DFT results

We ran DFT (LDA) on NbAsI (space group P3m1) and found that its calculated band gap is 0.00 eV.
We ran DFT-PBEsol on Ag3PS4 (space group No. 31) and found that its volume is 20.6 Å³/atom. Experiment gives it a volume of 21.32 Å³/atom (diffraction).
When alpha-PtO2 (space group No. 164) (+1.2% equibiaxial strain in (0001)) is calculated with GW (G0W0@PBE), the calculated band gap is 2.36 eV. In the lab, PtO2 (P-3m1) shows a band gap of 1.3 eV (film, optical).
When Sr3AlAs3 (space group Cmce) (-1.5% uniaxial strain along [100]) is calculated with DFT-PBE, the calculated smallest direct gap is 0.966 eV.
When SiGe2C (space group No. 115) (uniaxially strained by +1.5% along [100], zero transverse strain) is calculated with PET-MAD-S 1.6 (machine-learned potential), the energy relative to the unstrained cell is 2.139 meV/atom and the uniaxial stress, positive in tension is 2.798 GPa.
When PdCuPtSn (space group No. 216) (P = 5 GPa) is calculated with DFT-PBE, the density of states within about 0.2 eV of the Fermi level is 0.388 states/eV per atom and the mean Fermi velocity is 9.285 10⁵ m/s.
When Al2InGa3As6 (space group No. 157) (+1.6% equibiaxial strain in (0001)) is calculated with HSE06@PBE, the calculated band gap is 0.95 eV.
When fcc Mo is calculated with DFT-PBEsol (remark: doubtful: the cell is unstable against strain in DFT), the elastic constant C11 is 129.6 GPa, the elastic constant C12 is 324.5 GPa and the elastic constant C44 is 1.76 GPa.
We ran TPSS on ordered Mg0.5Zn0.5O (space group No. 8) (-1.2% [010] uniaxial strain) (remark: doubtful) and found that its hole mass (harmonic mean over directions) is 0.866 m_e.
We ran PBE+U on EuPt2Se3 (space group No. 92) and found that its lattice constant a is 7.074 Å and its lattice constant c is 12.85 Å.
When CaCo2O4 (space group No. 227) is calculated with DFT-r2SCAN, the energy of formation is -1.84 eV/atom.
When cubic ZnS (+0.8% [111] uniaxial strain) is calculated with GW (G0W0@PBE), the calculated band gap is 3.29 eV. When unstrained ZnS (sphalerite, F-43m) is measured, the band gap is 3.6 eV (at Γ).